Q: What does r²SCAN give for VNi3Se4 [P-42m] (+1% biaxial strain in the (001) plane)?
A: The cell volume per atom is 19.4 Å^3/atom.

Task: estimate the LDA result for AuAg5Sn6 [P-3m1].
Answer: cell volume per atom 21.8 Å^3/atom

Task: estimate the Stillinger-Weber (force field) result for Hg2Cd4S3Se3 [P3m1].
Answer: cell volume per atom 26.3 Å^3/atom

Q: What does LDA give for cubic Pb [No. 229]?
A: The cell volume per atom is 29.5 Å^3/atom.
In experiments on Pb (Fm-3m), the volume is 30.33 Å³/atom (diffraction).